Calculated properties

* TeO2 (tellurium(IV) oxide) in Fdd2: r2SCAN meta-GGA total magnetic moment per atom 0.00 μB/atom
* TaCo2IrH (tantalum cobalt iridium hydride) in P4/mmm: r2SCAN with spin-orbit coupling in second variation orbital moment mL of the most magnetic atom calculated with r²SCAN 0.014 Bohr magnetons
* MgCdS2 in Cmmm: r2SCAN+rVV10 enthalpy of formation -1.17 eV atom⁻¹
* AcIn3 intermetallic in Pm-3m: r2SCAN meta-GGA bulk modulus B 49 GPa
* CsScBr3 (cesium scandium bromide) in P63/mmc: r2SCAN+rVV10 maximum local magnetic moment 0.35 Bohr magnetons, spontaneous magnetization 0.00 T, abs(P(EF)) 0.0 %, min(E_non-FM) − EFM -5.9 meV per magnetic atom
* B1 N3 U3 in P2/m: r2SCAN meta-GGA total magnetic moment per atom 0.00 μB/atom
* tetragonal RbCrF3 perovskite in I4/mcm: r2SCAN+U+rVV10 density 4.30 g/cc
* Ag1 Br1 F5 in P4/m: r2SCAN+rVV10 density 3.64 g/cc, energy relative to competing phases 74 meV atom⁻¹, E_coh per atom 2.35 eV atom⁻¹
* Br2 F2 Ru1 in Cmmm: r2SCAN+rVV10 enthalpy of formation -1.20 eV atom⁻¹
* CeTa3O9 (cerium tantalum oxide) in Ima2: r2SCAN meta-GGA volume 14.0 Å³/atom; vs observed: CeTa3O9 (C2/m): volume 12.00 Å³/atom (diffraction)
* CsFe2F6 (cesium iron fluoride) in Fd-3m: r2SCAN meta-GGA enthalpy of formation -2.73 eV atom⁻¹
* RbLaHf2O6 (rubidium lanthanum hafnium oxide) in P4/mmm: r2SCAN+rVV10 calculated direct gap Eg^dir 4.13 eV
* VCrAs2 (vanadium chromium arsenide) in P4/mmm: r2SCAN meta-GGA density 6.14 g/cc, energy relative to competing phases 177 meV atom⁻¹, E_coh per atom 3.83 eV atom⁻¹, DOS at EF 0.29 per eV per atom
* Er2Pd5In intermetallic in P4/mmm: r2SCAN meta-GGA enthalpy of formation -0.84 eV atom⁻¹
* Li2AgSn intermetallic in F-43m: GGA-PBE enthalpy of formation -0.38 eV atom⁻¹
* LaTe3 in Cmcm: optB86b-vdW density 6.76 g/cc, energy relative to competing phases -7 meV atom⁻¹, DOS at EF 0.24 per eV per atom; vs observed: density 6.88 g/cm³ (orthorhombic (pseudotetragonal))
* SrLu2ZnO5 (strontium lutetium zinc oxide) in I4/mcm: r2SCAN meta-GGA enthalpy of formation -3.11 eV atom⁻¹
* cubic perovskite barium metasilicate: r2SCAN meta-GGA density 6.51 g/cc, energy relative to competing phases 521 meV atom⁻¹, E_coh per atom 5.77 eV atom⁻¹; vs observed: BaSiO3 (monoclinic): density 4.4 g/cm³
* ordered W0.5Mo0.5F3 in Pmna: r2SCAN+U volume 15.6 Å³/atom
* Na(HF)2F·H2O in Cc: HSE06 hybrid DFT calculated direct gap Eg^dir 8.05 eV
* Na2Ba2Ir2O9 in P-3m1: r2SCAN meta-GGA enthalpy of formation -1.70 eV atom⁻¹
* NiMnSe2 in Pmma: r2SCAN+rVV10 maximum local magnetic moment 4.19 Bohr magnetons, spontaneous magnetization 0.00 T, min(E_non-FM) − EFM -97.1 meV per magnetic atom
* VFeB3 in Cmcm: GGA-PBE enthalpy of formation -0.62 eV atom⁻¹
* Sr2FeF6 (strontium iron fluoride) in Cmce: GGA-PBE total magnetic moment per atom 0.44 μB/atom
* Lu6Co2Ga intermetallic in Immm: r2SCAN meta-GGA (remark: the magnetic order is undecided) total magnetic moment per atom 0.00 μB/atom
* Fr3CrF5 (francium chromium fluoride) in P4/mbm: r2SCAN+U enthalpy of formation -2.83 eV atom⁻¹
* CuMnWS4 (copper manganese tungsten sulfide) in P-42c: r2SCAN meta-GGA calculated band gap 0.42 eV
* PbSb2O6-type SrSb2O6 in P-31m: r2SCAN meta-GGA enthalpy of formation -2.08 eV atom⁻¹
* cubic K3Bi in Fm-3m: r2SCAN meta-GGA density 3.40 g/cc, energy relative to competing phases 13 meV atom⁻¹, E_coh per atom 1.71 eV atom⁻¹; vs observed: K3Bi (hexagonal, P63/mmc): density 2.98 g/cm³ (calculated (X-ray) density)
* GdNiIn2 intermetallic in Cmcm: r2SCAN meta-GGA maximum local magnetic moment 7.14 Bohr magnetons, spontaneous magnetization 1.03 T, abs(P(EF)) 32 %, min(E_non-FM) − EFM 15 meV per magnetic atom
* LuNi4B (lutetium nickel boride) in P6/mmm: GGA-PBE enthalpy of formation -0.49 eV atom⁻¹
* Ba1 O8 P2 Th1 in C2/c: r2SCAN+rVV10 total magnetic moment per atom 0.00 μB/atom